Computed values

At the DFT-PBEsol level, Mg_Sb in GeSb₂Te₄ (space group R3̄m) (1 in 8) (remark: doubtful) shows an energy of substitution of -1.00 eV.
At the DFT (LDA) level, P_O (next to 1 W) in MoWO₆ (space group P4mm) (under +1.5% of biaxial strain in the (001) plane, 16.7% P) shows a computed occupied-unoccupied gap of 0.000 eV.
At the DFT (LDA) level, Fe₃Ni₂ (space group C2/m) (remark: doubtful: it includes the strain energy of another functional's geometry) shows a formation energy per atom of 0.09 eV/atom.
At the DFT-PBE level, PtPdAuIn(110) (space group Pmm2) (7.1 Å film) shows an electronic density of states near the Fermi level (within about 0.2 eV) of 0.345 states/eV per atom.
According to r²SCANh, the (110) surface of zinc-blende SiGe (space group F-43m) (5.9 Å film, hydrogen-capped) has a conduction band minimum below the vacuum level of 2.89 eV.
At the DFT-PBEsol level, the (100) surface of CeRuPO (space group P4/nmm) (7.9 Å film) shows a net magnetization of 0.11 μ_B/atom.
At the r²SCAN+D4 level, a neutral Te-on-Hg antisite (site 1 of 2) in ZnCd2Hg3S3Te3 (space group Cm) (36-atom cell, from the pure elements) (remark: doubtful: it includes the strain energy of another functional's geometry) shows a formation energy of 1.78 eV.
According to PBE0@PBE, the (11-20) surface of Al4PAs2Sb (space group P3m1) (4.1 Å film) has a VBM depth below vacuum of 6.34 eV.
According to DFT-PBEsol, GaAl₃Sb₃As (space group Amm2) has a compression modulus of 56 GPa.
At the DFT (r2SCAN) level, CdZn₂S₂Se (space group P3m1) shows a cell parameter a of 3.956 Å, a c lattice constant of 9.918 Å, a theoretical density of 4.771 g/cm3, a mean distance to the closest neighbouring atom of 2.402 Å and a shortest nearest-neighbor distance of 2.332 Å.
At the SevenNet-0 (machine-learned potential) level, Oᵢ× in Cu₂OSe (space group P4̄m2) (32-atom cell, from the pure elements) shows a formation energy of -0.14 eV.
At the LAK level, a neutral P vacancy (next to 6 Nb) in TaNb2P3 (space group P-6m2) (24-atom cell, from the pure elements) (remark: doubtful: it includes the strain energy of another functional's geometry) shows a formation energy of 3.92 eV.
According to HSE06@PBE, a (001) film of PbSe (about 9 Å thick, with Sn for the outermost Pb) has a conduction band minimum below the vacuum level of 3.81 eV.
At the LAK level, SrHfZn₄Sb₄ (space group P2/m) shows an electronic density of states near the Fermi level (within about 0.4 eV) of 0.318 states/eV per atom.
At the PW91 level, ZrTiN₂(112̄0) (space group P6̄m2) (7.6 Å film) shows a work function φ of 3.58 eV.
According to PBE0@PBE, a thin film exposing the (101̄0) face of GaSb (about 8 Å thick, with As for the outermost Sb) has a computed bandgap of 1.93 eV.
According to DFT (LDA), KO₃Br (space group R3m) has a computed largest eigenvalue gap in the neighborhood of the Fermi level of 3.614 eV and a computed occupied-unoccupied gap of 3.614 eV.
According to DFT (r2SCAN), TiVC₂ (space group P4/mmm) has an electronic density of states near the Fermi level (within about 0.4 eV) of 0.386 states/eV per atom.
According to DFT (LDA), HfVTe₄ (space group P2/m) has a net magnetization of 0.21 μ_B/atom.
According to AM05, body-centered tetragonal In has a V/N of 25.9 Å3/atom. As measured, it has a volume of 26.02 Å³/atom (diffraction).
According to DFT (LDA), fcc Ru(001) (13.2 Å film) has an electronic density of states near the Fermi level (within about 0.2 eV) of 1.332 states/eV per atom.
According to DFT (r2SCAN), Ti substituting for Nb in VTaNbC3 (space group P3m1) (1 in 4) has a cell parameter a of 3.103 Å, a c lattice constant of 7.491 Å, a doped-site bond distance d_avg, averaged over the 6 nearest neighbours of 2.192 Å and a per-atom volume change ΔV/V0 of -0.750 %.
According to SCAN, V_In× (site 3 of 3) in In₃AlN₄ (space group P3m1) (32-atom cell) has a computed largest eigenvalue gap in the neighborhood of the Fermi level of 0.413 eV and a computed occupied-unoccupied gap of 0.413 eV.
At the SevenNet-0 (machine-learned potential) level, V_O× (site 1 of 3) in Sr₃Ir₂O₇ (space group Ccce) (48-atom cell, from the pure elements) shows a formation energy of 3.57 eV.
At the DFT-PBEsol level, ZrWC₂(112̄0) (space group P6̄m2) (9.1 Å film) shows a work function φ of 3.42 eV.
According to DFT (LDA), a sheet of TiSeTe (space group P3m1) (1 layer) has an electronic density of states near the Fermi level (within about 0.2 eV) of 0.461 states/eV per atom.
According to DFT (r2SCAN), V_Zn× in spinel ZnCr₂Se₄ (28-atom cell) has an average outward displacement of the defect's nearest neighbors of -0.036 Å and a largest atomic shift in the host crystal of 0.071 Å.
At the DFT-PBE level, PtMg₂ (space group Fm3̄m) shows an electronic density of states near the Fermi level (within about 0.4 eV) of 0.309 states/eV per atom.
At the r²SCAN+D4 level, Al₃InSe₄ (space group P1) (remark: doubtful: the cell and its end members may not have kept one structure) shows an energy of mixing ΔE_mix (reference states: InSe and AlSe, both in space group C2/m) of -1.441 meV per atom.
At the DFT-PBEsol level, ZrPtGe₂ (space group Pmn2₁) shows an electronic density of states near the Fermi level (within about 0.2 eV) of 0.410 states/eV per atom.
At the DFT (r2SCAN) level, NiPt3Si4 (space group I4mm) shows an electronic density of states near the Fermi level (within about 0.4 eV) of 0.202 states/eV per atom.
At the PW91 level, the (0001) surface of Ru2Ir (space group P-3m1) (6.6 Å film) shows a work function φ of 5.14 eV.